r2SCAN+SOC predicts that InCuSb (I4mm, #107) (remark: doubtful: it includes the strain energy of another functional's geometry) has an E_f of 0.2 eV/atom.

r2SCAN gives AlHf7C2N2 (Pmm2, #25) (pressurized to 12 GPa) a calculated band gap Eg of 0.0 eV.

revTPSS predicts that K2NiF4-type calcium orthogermanate (ε_biax = +1.5% in the (001) plane) has an electron effective mass of 0.40 m_e.

SevenNet-l3i5 (machine-learned potential) gives Cu3Co (Pmmn, #59) (remark: not the ground state) an isotropic shear modulus μ (Hill approximation) of 56.17 GPa, an E_Hill of 153.4 GPa, a Hill-averaged Poisson ratio of 0.366, an aggregate compressional wave velocity VP of 5.423 km/s, an isotropic aggregate VS of 2.496 km/s and a ΘD (elastic) of 371.1 K.

SevenNet-0 (machine-learned potential) gives GaRu3 (Pm-3m, #221) a volume per atom of 14 Å^3/atom.

PET-OMat-S (machine-learned potential) predicts that alpha-diplatinum silicide (ε_biax = +2.4% in the (100) plane) has a volume per atom of 16 Å^3/atom. Measurements on unstrained Pt2Si (I4/mmm) find a volume of 15.49 Å³/atom (diffraction).

HSE06 predicts that Nb2VAlO8 (Cm, #8) (AFM, alternating (001) planes) has a largest local magnetic moment (spin contribution) of 1.821 Bohr magnetons.

MACE-MPA-0 (machine-learned potential) gives TiPbP2O8 (C2/m, #12) a K0 of 65 GPa.

SevenNet-0+D3(BJ) (machine-learned potential) gives ZnSr2O3 (P-3m1, #164) (remark: doubtful: the cell is unstable against strain in DFT) an elastic constant C11 of 88.18 GPa, an elastic constant C12 of 124.8 GPa, an elastic constant C13 of 65.91 GPa, an elastic constant C33 of 169.1 GPa and an elastic constant C44 of 35.95 GPa.

r2SCAN+D3(BJ) gives Sn2ZrHfS8 (P2/m, #10) (shear strain of +2.25% between the [100] and [010] directions) a calculated band gap Eg of 0.4 eV.

r2SCAN predicts that a two-dimensional (2D) nanosheet of MoReTe4 has an average nearest-neighbor distance of 2.691 Å, a thickness d from the bottommost to the topmost atom of 4.004 Å, a lattice parameter a of 3.450 Å, a b of 6.361 Å and an average nearest-neighbor distance at the 8-coordinate Re site of 2.778 Å.

HSE06 gives Lu2NiAl4Si2 (I4/mmm) a calculated band gap Eg of 0.0 eV.

HSE06+SOC gives MnF2 (P4/nbm) a calculated band gap Eg of 5.2 eV. Measurements on MnF2 (rutile, P42/mnm) find a band gap of 9.0 eV.

HSE06 gives GaB4As3PSb (P1, #1) (pressurized to 3 GPa) a volume per atom of 15 Å^3/atom.

HSE06 gives V5Mo4 (P-3m1) a volume per atom of 14 Å^3/atom.

r2SCAN gives Mg7S5Se2 (R-3m, #166) (biaxially strained by -2.4% in the (0001) plane, cell otherwise fixed) a hole effective mass (harmonic mean over directions) of 0.526 m_e, an energy difference ΔE with respect to the unstrained lattice of 13.54 meV per atom and a ⟨σ∥⟩ (tension positive) of -5.113 GPa.

PBEsol+D3 gives BaAl4 (I4/mmm) (-1.5% biaxial strain in the (001) plane) a D(E) averaged from about 0.2 eV below to about 0.2 eV above EF of 0.253 states/eV per atom, an energy difference ΔE with respect to the unstrained lattice of 3.307 meV per atom and a ⟨σ∥⟩ (tension positive) of -1.601 GPa.

BEEF-vdW predicts that PdNiCo2 (P21/m, #11) (lattice fixed to that of Co2NiCu) has a magnetic moment per atom of 1.1 μB/atom.

r2SCAN+D3(BJ) gives CdNbI4 (C2/m, #12) (remark: doubtful: a missing or small moment may come from starting with too little spin, or none) a D(E) averaged from about 0.2 eV below to about 0.2 eV above EF of 0.759 states/eV per atom.

PBEsol+U predicts that WOS (P4/nmm, #129) has a D(E) averaged from about 0.2 eV below to about 0.2 eV above EF of 0.457 states/eV per atom.

SevenNet-0+D3(BJ) (machine-learned potential) gives Sc3LaO6 (Imm2, #44) (ε_biax = +0.5% in the (010) plane) an energy difference ΔE with respect to the unstrained lattice of 0.626 meV per atom and a ⟨σ∥⟩ (tension positive) of 1.592 GPa.

vdW-DF2 predicts that HfHgCu2S3Se (Cm, #8) has an E_f of -0.7 eV/atom.

r2SCAN+rVV10 predicts that TiSTe (Aem2, #39) has an E_f of -1.2 eV/atom.

PBEsol gives plutonium trichloride (P63/m, #176) a volume per atom of 24 Å^3/atom. Experimentally, PuCl3 (P63/m) has a volume of 24.99 Å³/atom (diffraction).

PET-OMat-S (machine-learned potential) predicts that strontium plumbate (R-3c, #167) has a volume per atom of 15 Å^3/atom. As measured, SrPbO3 (Pnma) has a volume of 14.54 Å³/atom (diffraction).

PBEsol gives Co3FeTi4 (P4/mmm, #123) a magnetic moment per atom of 0.3 μB/atom.

SG4 predicts that zirconium tritelluride (P4/nmm, #129) has a volume per atom of 27 Å^3/atom. Measurements on ZrTe3 (P21/m) find a volume of 28.95 Å³/atom (293 K, diffraction).

r2SCAN gives ZrSc4N5 (I4/m, #87) (ε_biax = +1% in the (100) plane) a unit-cell edge length c of 4.555 Å, a density of 4.856 g/cc, an average nearest-neighbor distance of 2.242 Å, a minimum distance from N to its nearest neighbors of 2.237 Å, a largest N–ligand distance in the first coordination shell of 2.289 Å and a relative change in the (100) interplanar spacing of -0.472 %.

PBEsol predicts that In2B2NAs3 (Amm2, #38) (pressurized to 6 GPa) has a volume per atom of 16 Å^3/atom.

OFR2 gives Ti2SrEuO6 (I-42m, #121) (ε_biax = +1.5% in the (001) plane) a D(E) averaged from about 0.2 eV below to about 0.2 eV above EF of 1.020 states/eV per atom, a spin polarization near the Fermi level of 88.55 % and a largest local magnetic moment (spin contribution) of 6.261 Bohr magnetons.

r2SCAN predicts that Al5CuPt4 (P4/mmm, #123) has a volume per atom of 14 Å^3/atom.

PBEsol predicts that Hf2Zr2O (P4/mmm) has a lowest zone-centre optic mode frequency (negative when imaginary) of 114.7 1/cm.